MnMoO4 (space group F-43m)
functional: r²SCAN+U
average volume per atom: 27.5 Å3/atom
expt.: MnMoO4 (C2/m): volume 14.23 Å³/atom (diffraction)

Ca3ZnMnO6 (space group R-3c)
functional: r²SCAN+U
average volume per atom: 11.6 Å3/atom

La2MgSi2 (space group P4/mbm)
functional: GGA-PBEsol
average volume per atom: 24.5 Å3/atom

Cs2NaTaTe4 (space group C2)
functional: r²SCAN+rVV10
average volume per atom: 43.6 Å3/atom

Co7O8 (space group I-4m2)
functional: r²SCAN+U
average volume per atom: 12.2 Å3/atom

Cs3Ni(CN)3 (space group P-62m)
functional: r²SCAN
average volume per atom: 26.1 Å3/atom

Y2ZnS4 (space group Fd-3m)
functional: HSE06
average volume per atom: 23.7 Å3/atom

SnP2S (space group Pmn2_1)
functional: optB86b-vdW
average volume per atom: 21.3 Å3/atom

RaAg2Si2 (space group I4/mmm)
functional: r²SCAN
average volume per atom: 22.9 Å3/atom

YTiGe (space group I4/mmm)
functional: GGA-PBE
average volume per atom: 21.2 Å3/atom
expt.: volume 20.85 Å³/atom (diffraction)

manganese(II) chloride (space group P-1)
functional: r²SCAN+U+rVV10
average volume per atom: 22.3 Å3/atom

NaCaBi (space group F-43m)
functional: r²SCAN
average volume per atom: 35.0 Å3/atom

SmIn6Ge (space group Pmma)
functional: r²SCAN
average volume per atom: 25.5 Å3/atom

YAlF6 (space group R-3)
functional: r²SCAN
average volume per atom: 14.7 Å3/atom

Rb2NiP2 (space group Cmcm)
functional: r²SCAN+rVV10
average volume per atom: 24.9 Å3/atom

LuRu2C2 (space group P-3m1)
functional: r²SCAN
average volume per atom: 12.5 Å3/atom

LiBeN (space group P4/nmm)
functional: r²SCAN
average volume per atom: 7.2 Å3/atom
expt.: LiBeN (P21/c): volume 8.58 Å³/atom (diffraction)

Ca4VO5 (space group R-3m)
functional: r²SCAN+U
average volume per atom: 12.9 Å3/atom

beryllium fluoride (space group P4_122)
functional: r²SCAN
average volume per atom: 12.7 Å3/atom
expt.: BeF2 (P6222): volume 12.43 Å³/atom (diffraction)

germanium tetrachloride (space group P2_1/c)
functional: HSEsol
average volume per atom: 35.3 Å3/atom
expt.: volume 29.76 Å³/atom (193 K, diffraction)

CaAlO(BO3) (space group Ccc2)
functional: r²SCAN
average volume per atom: 12.9 Å3/atom
expt.: volume 12.89 Å³/atom (diffraction)

calcium metaborate (space group P2_1)
functional: r²SCAN
average volume per atom: 9.0 Å3/atom
expt.: CaB2O4 (Pccn): volume 10.35 Å³/atom (diffraction)

UNb2O8 (space group Cmm2)
functional: r²SCAN
average volume per atom: 15.5 Å3/atom

RbAuF2 (space group R-3m)
functional: r²SCAN
average volume per atom: 25.8 Å3/atom

SrB2O3F2 (space group P6_3cm)
functional: HSE06
average volume per atom: 10.0 Å3/atom

PdSnF6 (space group I4/m)
functional: r²SCAN
average volume per atom: 16.4 Å3/atom

K2LiAlP2 (space group Ibam)
functional: r²SCAN
average volume per atom: 23.0 Å3/atom

NiFeCrO4 (space group Imma)
functional: r²SCAN
average volume per atom: 10.1 Å3/atom

V4GeB4C (space group R3m)
functional: r²SCAN
average volume per atom: 9.3 Å3/atom

Lu2CdO4 (space group Fd-3m)
functional: GGA-PBE
average volume per atom: 15.1 Å3/atom

Y2AuIn (space group Fm-3m)
functional: r²SCAN
average volume per atom: 25.0 Å3/atom

Tl2PbSnS4 (space group I-42m)
functional: r²SCAN+rVV10
average volume per atom: 26.6 Å3/atom